Simulation summary

| Crystal | Symmetry | System | Theory | Result | measured |
|---|---|---|---|---|---|
| W2CrO9 | P4/mmm, no. 123 | - | DFT (r2SCAN) | energy of formation -1.9 eV/atom | - |
| anatase TiO2 | I41/amd | started as anatase | DFT (r2SCAN) | volume 11 Å³/atom | volume = 11.17 Å³/atom (diffraction) |